First-principles data

LiInO2 (lithium indium oxide) in P4/mmm, started as P4/mmm by DFT-PBEsol -> volume 10.2 Å³ per atom
CuAsF4 in Cmmm, at 12 GPa by DFT-PBEsol -> volume 11.8 Å³ per atom
BaTiO3 (BTO) in Amm2, at 4 GPa by rigid-ion Morse (force field) (remark: doubtful) -> volume 12.5 Å³ per atom; vs measured: BaTiO3 (Amm2) at ambient pressure: volume = 12.87 Å³/atom (diffraction)
wurtzite ZnTe in P63mc, +0.5% biaxial strain in the (0001) plane by MACE-MPA-0+D3(BJ) (machine-learned potential) -> volume 28.9 Å³ per atom; vs measured: unstrained ZnTe (P63mc): volume = 27.59 Å³/atom (diffraction)
AgIn in C2/m by DFT-r2SCAN -> volume 21.1 Å³ per atom
Ti5Nb in Pmm2, -3% biaxial strain in the (001) plane by DFT-PBE -> volume 16.8 Å³ per atom
Nb3VSe6 in P6_322, +2.25% uniaxial strain along [1-100] by PET-OMat-S (machine-learned potential) -> volume 20.7 Å³ per atom
SnBeSSe in P-6m2, at 4 GPa by rev-vdW-DF2 -> volume 22.3 Å³ per atom